DFT-HSE06 predicts that Rb2MgPaSe4 [P2/m] has a calculated band gap of 2.1 eV.
DFT-HSE06 predicts that Rb2TiI4Cl2 [C2/m] has a calculated band gap of 1.9 eV.
DFT-r2SCAN gives Ca2PdGa10 [I4/mmm] a calculated band gap of 0.0 eV.
GW (G0W0@r2SCAN) gives pyrite-type GeN2 a calculated band gap of 4.0 eV.
Experimentally, Tl2TeBr6 (P4/mnc) has an optical gap of 2.06 eV (optical). DFT-HSE06 gives Tl2TeBr6 [P4/mnc] a calculated band gap of 2.6 eV.
DFT-HSE06 predicts that K3VTe2Se2 [Fmm2] has a calculated band gap of 1.5 eV.
DFT-r2SCAN gives MgPdGa3 [P21/c] a calculated band gap of 0.0 eV.
r2SCAN+rVV10 predicts that K2NpZr2S6 [C2/m] has a calculated band gap of 0.0 eV.
DFT-HSE06 gives CsW(PO4)2 [C2/m] a calculated band gap of 1.8 eV.
DFT-HSE06 predicts that CrPoO2 [R-3m] has a calculated band gap of 0.0 eV.
DFT-HSE06 predicts that Li8P2S [Immm] has a calculated band gap of 2.1 eV.
DFT-HSE06 predicts that LiFeSi2O6 [P21/c] has a calculated band gap of 4.1 eV.
DFT-HSE06 gives Cu2Al6O5(BO3)4 [Cm] a calculated band gap of 4.1 eV.
DFT-r2SCAN predicts that Ca4Au3In [Pmmm] has a calculated band gap of 0.0 eV.
DFT-HSE06 predicts that Ni2Mn3W(PO4)6 [P1] has a calculated band gap of 1.5 eV.
DFT-HSE06 predicts that Fe2Ni8Ge [C2/m] has a calculated band gap of 0.0 eV.
DFT-r2SCAN predicts that Ca8Ag2Al [C2/m] has a calculated band gap of 0.0 eV.
DFT-HSE06 gives Li3CrF6 [Pna21] a calculated band gap of 6.0 eV.
DFT-HSE06 gives Ca4SbBr5 [C2/m] a calculated band gap of 2.0 eV.
DFT-HSE06 gives Bi2Si3O9 [P63/m] a calculated band gap of 5.1 eV.
DFT-HSE06 gives Cs2TcI5Br [I4mm] a calculated band gap of 1.9 eV.
DFT-HSE06 gives CaMgSbI [R-3m] a calculated band gap of 2.1 eV.
DFT-HSE06 gives CsAgTiF6 [P312] a calculated band gap of 4.7 eV.
Measurements on Li3Sb (Fm-3m) find a band gap of 1.25 eV (β). DFT-r2SCAN gives Li3Sb (lithium antimonide) [Fm-3m] a calculated band gap of 1.1 eV.
r2SCAN+rVV10 gives TlAgTeBr6 [P312] a calculated band gap of 1.7 eV.
DFT-HSE06 gives SrY2Se4 [Cmcm] a calculated band gap of 1.8 eV.
r2SCAN+U gives MgCo4O8 [C2/m] a calculated band gap of 1.5 eV.
DFT-HSE06 gives BaYAuTe2S [Cmcm] a calculated band gap of 1.3 eV.
DFT-HSE06 gives Rb3CaMg2F9 [P-3m1] a calculated band gap of 9.3 eV.
DFT-r2SCAN predicts that Ba8AgAu2N [Cmmm] has a calculated band gap of 0.0 eV.
r2SCAN+rVV10 predicts that Ba2Te2S5 [P-1] has a calculated band gap of 0.7 eV.
r2SCAN+U+rVV10 gives CsTlV2Br8 [R-3] a calculated band gap of 1.9 eV.